Computed values

According to r2SCAN+rVV10, trigonal PtTiSe2Te2 in P-3m1 (external pressure of 3 GPa) has a net spin moment of 0.05 μB/atom.
At the PBE level, tetragonal TaTiO4 in I-4m2 (+1% [100] uniaxial strain) shows a net spin moment of 0.13 μB/atom.
At the PBE level, tetragonal VTaSe5 in I4mm (external pressure of 1.5 GPa) shows a net spin moment of 0.05 μB/atom.
At the revPBE level, beta-iron monoboride in Pnma (FM) shows a net spin moment of 0.67 μB/atom. Experimentally, FeB (FeB type, Pnma) has a saturation moment per atom of 0.56 μB (bulk magnetic measurements).
At the PBE level, orthorhombic dicobalt germanide in Pnma shows a net spin moment of 0.29 μB/atom.
At the r2SCAN level, orthorhombic Ni3Pd3FeMn in Pmmm (+2.4% [010] uniaxial strain) shows a net spin moment of 1.30 μB/atom.
According to PBEsol, tetragonal Ge2FeTaO6 in P4/mmm has a net spin moment of 0.24 μB/atom.
According to PBE+U, orthorhombic MnLi2KO3 in Cmcm has a net spin moment of 0.00 μB/atom.
At the PBE level, VSeO5 in Pnma (on the lattice of SnSeO5) shows a net spin moment of 0.14 μB/atom.
At the PBE+U level, monoclinic Nb2FeYO8 in P2/c shows a net spin moment of 0.00 μB/atom.
At the PBE level, LiTiV2O6 in Cm shows a net spin moment of 0.30 μB/atom.
According to r2SCAN, orthorhombic Ni2Ag2Si2O7 in Ama2 has a net spin moment of 0.31 μB/atom.
According to LDA, hexagonal PbFeTi in P-62m (external pressure of 2 GPa) has a net spin moment of 0.53 μB/atom.
According to SCAN, hexagonal Nb3CrS6 in P6_322 (alternating spin-up and spin-down (0001) planes) has a net spin moment of 0.00 μB/atom. When Nb3CrS6 (P6322) is measured, the saturation moment per atom is 0.27 μB (magnetometry).
At the PBE level, trigonal NiMn2O3 in P-3m1 (remark: doubtful: the cells may differ in a second way, such as a distortion that only some of them made, so their differences needn't come from the stated change) shows a net spin moment of 1.82 μB/atom.
According to LDA, rhombohedral Fe4ZnCaO8 in R3m (-4.5% [1-100] uniaxial strain) (remark: doubtful: the cells may differ in a second way, such as a distortion that only some of them made, so their differences needn't come from the stated change) has a net spin moment of 0.55 μB/atom.
According to PBE, orthorhombic ordered CrP0.5As0.5 in Pmn2_1 (+2% [010] uniaxial strain) (remark: doubtful) has a net spin moment of 0.43 μB/atom.
According to r2SCAN, orthorhombic FeRb2Si2O6 in C222_1 has a net spin moment of 0.36 μB/atom.
According to PBEsol, tetragonal Cu3Sr2O4Br2 in I4/mmm (+1% [001] uniaxial strain) (remark: doubtful) has a net spin moment of 0.07 μB/atom.
According to PBE, CoIrAl2 in Fm-3m (on the lattice of LiIrAl2) has a net spin moment of 0.07 μB/atom.
At the SCAN level, Fe5Co2Ni3 in P2/m shows a net spin moment of 1.90 μB/atom.
At the PBEsol level, orthorhombic NiPtCo2 in Pmmm (using the Co2PtPd cell parameters) shows a net spin moment of 1.20 μB/atom.
According to PBE+U, Ba2CoReO6 in I4/mmm (on the lattice of Sr2CoReO6) has a net spin moment of 0.33 μB/atom.
At the PBE level, cubic Co4Na3Ge4 in I-43m shows a net spin moment of 0.00 μB/atom.
According to PBEsol, a two-dimensional crystal of VZrS4 has a net spin moment of 0.16 μB/atom.
According to PBE, Fe2ScIn3S8 in R-3m (+1.5% biaxial strain in the (0001) plane, other dimensions held) has a net spin moment of 0.57 μB/atom.
At the PBE level, orthorhombic SnRu2Ba3O9 in Cmmm shows a net spin moment of 0.28 μB/atom.
At the PBEsol level, monoclinic VTiS2Se2 in P2/m shows a net spin moment of 0.00 μB/atom.
According to PBE+U, orthorhombic CrLiNa2F7 in Ima2 has a net spin moment of 0.18 μB/atom.
At the optB88-vdW level, trigonal chromium disulfide in P-3m1 shows a net spin moment of 0.69 μB/atom.
According to LDA, B20 manganese silicide (+1.6% [111] uniaxial strain) has a net spin moment of 0.32 μB/atom. In experiments on unstrained MnSi (cubic B20, P213), the saturation moment per atom is 0.2 μB (single crystal, SQUID magnetometry).
At the r2SCAN level, Ni2Mn3O8 in Cmce shows a net spin moment of 0.39 μB/atom.